Ru7Zr (Fm-3m, #225) was studied in PET-OMat-S (machine-learned potential), where its bulk modulus B equals 262 GPa. Within r²SCAN0, Al2Cd2Se3Te2 (P-3m1, #164) (-1.5% biaxial strain parallel to (0001)) is found to have a calculated bandgap energy of 2.69 eV. Pt6YZr (P4/mmm, #123) was studied in MACE-MPA-0 (machine-learned potential), where its C44 equals 103.5 GPa, its Poisson's ratio (Hill) equals 0.316, its longitudinal sound speed in the polycrystalline material equals 4.483 km s⁻¹, its isotropic aggregate VS equals 2.325 km s⁻¹ and its Debye temperature from elastic constants equals 300.4 K. Within HSE, Ir2RhSe8 (P-1, #2) (remark: doubtful: it includes the strain energy of another functional's geometry) is found to have an enthalpy of formation of -0.44 eV per atom. Cd7MgSeTe7 (R3m, #160) was studied in GGA-PBEsol, where its calculated smallest valence-to-conduction band gap at the same k-point equals 0.510 eV. Within r²SCAN+rVV10, HfS2Se2Ti (P2/m, #10) is found to have a calculated smallest valence-to-conduction band gap at the same k-point of 0.372 eV. Within HSE, Mg5HgS4Se2 (P3m1) (-4.5% biaxial strain in the (11-20) plane) is found to have an average volume per atom of 23.4 Å³/atom. indium bismuthide (P4/nmm, #129) (-2.4% biaxial strain parallel to (100)) was studied in r²SCAN, where its average volume per atom equals 30.7 Å³/atom. Experimentally, unstrained InBi (P4/nmm) has a volume of 29.88 Å³/atom (diffraction). Within r²SCAN, BaAg2IrF8 (P2/m) (+3% biaxial strain in the (100) plane) is found to have an average volume per atom of 15.9 Å³/atom. Within HSE06+D3, C18H10Cl2O2Se2 (P-1) is found to have a calculated smallest valence-to-conduction band gap at the same k-point of 1.921 eV. Ag4Co (Ibam, #72) (+0.75% uniaxial deformation along [100]) was studied in r²SCAN, where its net spin moment equals 0.38 μB per atom. Within DFT-LDA, palladium(II) selenide (Fm-3m, #225) is found to have an average volume per atom of 17.2 Å³/atom. Experiment gives PdSe (P42/mbc) a volume of 19.50 Å³/atom (153 K, diffraction). Ge4Si5Sn (Imm2, #44) was studied in PET-OMat-S (machine-learned potential), where its average volume per atom equals 23.1 Å³/atom. Bi2CaSn2 (R-3m, #166) (-3% biaxial strain parallel to (10-10)) was studied in r²SCAN, where its average volume per atom equals 31.3 Å³/atom. C2H4N2Te2 (P2_1/c, #14) (keeping the C2H4N2Se2 lattice) was studied in CAM-B3LYP, where its calculated smallest valence-to-conduction band gap at the same k-point equals 4.220 eV. YGeNO2 (I212121) was studied in r²SCAN, where its electron effective mass equals 0.40 m_0.